* In₆Se₅S (space group Cm, No. 8): PBE+D3 (remark: doubtful: it includes the strain energy of another functional's geometry) formation energy per atom -0.55 eV atom⁻¹
* MgZnO₂ (space group P4̄m2, No. 115), neutral zinc vacancy defect, 32-atom cell, from the pure elements: r²SCAN+D4 (remark: doubtful: it includes the strain energy of another functional's geometry) ΔEf 6.76 eV
* W₄Se₅Te₃ (space group P3m1, No. 156), antimony substituting for selenium (site 3 of 5), 1 in 15: optB86b-vdW calculated largest eigenvalue gap in the neighborhood of the Fermi level 0.383 eV, calculated energy separation between the highest filled and lowest empty states 0.000 eV
* LiAuO (space group I4/mmm, No. 139), lead substituting for lithium, 8.33% Pb: DFT (PBE) calculated largest eigenvalue gap in the neighborhood of the Fermi level 0.681 eV, calculated energy separation between the highest filled and lowest empty states 0.000 eV
* (010)-oriented FeNiB₂ surface (space group P2₁/m, No. 11), 6.0 Å film: DFT-LDA E_vac − EF 5.47 eV
* BaSr₃ (space group Fm3̄m, No. 225): DFT (PBE) bulk modulus B0 11 GPa
* InSbTe₃ (space group R3m, No. 160): PBE+D3(BJ) unit cell dimension a 4.276 Å, c-axis lattice parameter 29.16 Å, ρ_calc 6.680 g/cm³, ⟨dNN⟩ 2.985 Å, average interlayer distance d 9.721 Å
* Li2TaNbO6 (space group R3), Pb substituting for Li (site 1 of 2), 1 in 8: DFT (PBE) substitution energy E_sub 4.47 eV
* Zr2VN3 (space group P-3m1): DFT (PBEsol) (remark: doubtful) electronic DOS in a window of about ±0.2 eV centered on the Fermi energy 0.509 states/eV per atom
* (101̄0)-oriented Ge₃Si surface (space group P6₃mc, No. 186), 6.8 Å film, hydrogen-capped: PBE+D3(BJ) E_vac − E_CBM 3.46 eV
* α-cristobalite SiO2 (space group P43212), (001) surface, 7.0 Å film: DFT (PBE) VBM depth below vacuum 7.80 eV [experiment: SiO2 (amorphous): ionisation energy = 9.4 eV]
* rock-salt HfN (space group Fm-3m): DFT (PBEsol) atomic volume 11.3 Å³ per atom [experiment: volume = 11.53 Å³/atom (diffraction)]
* pretulite (scandium phosphate), (110) facet, 7.0 Å film: DFT (PBEsol) E_vac − E_CBM 3.61 eV
* Al₄AsP₃ (space group P6₃mc, No. 186): PET-OMat-S (machine-learned potential) arithmetic mean of the Voigt and Reuss shear moduli 44.73 GPa, Hill-averaged Young's modulus 112.8 GPa, second-order elastic constant C11 143.1 GPa, second-order elastic constant C12 54.84 GPa, second-order elastic constant C13 36.68 GPa, second-order elastic constant C33 163.7 GPa
* In4AlP5 (space group R3m): DFT (PBE) atomic volume 25.3 Å³ per atom
* Cu2O (space group Pn-3m), (111) surface, 9.8 Å film: DFT (PBEsol) surface energy 0.91 J/m^2